Calculated properties

formula  symmetry  case  experiment  theory  atomic volume [Å³ per atom]
CoPd  Pnma  -  -  DFT (PBEsol)  12.7
TaNb6Co6  R-3m, #166  +1.5% biaxial strain in the (10-10) plane  -  r2SCAN meta-GGA  14.4
orthorhombic IrSi  -  -  volume 13.99 Å³/atom (diffraction)  SevenNet-l3i5 (machine-learned potential)  14.3
Mg8Pd2Ag4SnSi  C2/m, #12  at 3 GPa  -  PET-MAD-S 1.6 (machine-learned potential)  17.1
Mn3Co4Al  Cmmm, #65  +1.5% biaxial strain in the (001) plane  -  DFT (PBEsol)  11.3
AlIn2GaN4  I-4  -  -  DFT (PBEsol)  13.0
C20H17ClN2O4  P1, #1  at 3 GPa  C20H17ClN2O4 (P1) at ambient pressure: volume 10.29 Å³/atom (296 K, diffraction)  PET-OMat-S+D3(BJ) (machine-learned potential)  8.5
ordered Sn0.5Ge0.25Si0.25  R-3m, #166  +1.2% biaxial strain in the (11-20) plane  -  PET-OMat-S (machine-learned potential)  29.4
BeAg2SnTe4  Fmm2, #42  -  -  DFT (PBEsol)  29.3
Co4Ni3Ag  P-4m2, #115  -  -  r2SCAN meta-GGA  11.5
Zr6ZnBi2  P-62m  -  -  SOGGA11  23.4
Ru2NiCuAl2  P4mm, #99  at 5 GPa  -  PET-OMAD-S (machine-learned potential)  12.2
AgNiIn2  P3m1, #156  at 4 GPa  -  PET-OMAD-S (machine-learned potential)  17.7
Pb4SSe2Te  I-42m, #121  -  -  r2SCAN meta-GGA  40.8
A15 Cr3Os  -  -  volume 12.79 Å³/atom (diffraction)  DFT (PBEsol)  12.1
In3GaTeS3  Pm  -  -  DFT (PBEsol)  24.4
CaCo2As2  I4/mmm  -  -  r2SCAN+rVV10  16.0
GeSe  P63/mmc, #194  -2.4% biaxial strain in the (10-10) plane  unstrained GeSe (Pnma): volume 22.91 Å³/atom (diffraction)  MACE-MPA-0 (machine-learned potential)  22.7
NbSiC2  Pmc21, #26  -  -  r2SCAN meta-GGA  11.8
Mg4ZnGa  P4/mmm, #123  +1.5% uniaxial strain along [100]  -  DFT (PBEsol)  19.6
Cs2LiVI6  P-3m1, #164  +2% uniaxial strain along [0001]  -  r2SCAN meta-GGA  40.9
MgZnS2  Pmc21  -3.6% uniaxial strain along [010]  -  r2SCAN meta-GGA  20.8
CuIr7  Fm-3m, #225  -  -  DFT (PBEsol)  13.8
CTi2  P-3m1  -  -  MS0  13.3
Co2Pt2Ni3  C2/m, #12  -  -  PET-OMat-S (machine-learned potential)  12.3
Au8Ge  I4/mmm  -  -  vdW-DF3-opt1  17.4
Hf2Re3Fe  R-3m, #166  -  -  DFT (PBEsol)  16.1
LaSnO2Br  I4mm, #107  -  -  revTPSS  20.2
LaAg2O4  I41/a  -  -  r2SCAN meta-GGA  13.8
L12 Ni3Sn  -  -  volume 13.03 Å³/atom (diffraction)  SevenNet-l3i5 (machine-learned potential)  12.9
Ba2Os3O8  C2/m  -  -  DFT (PBEsol)  14.9
HfCr6P4  P-6m2, #187  -  -  HSE06 hybrid DFT  12.0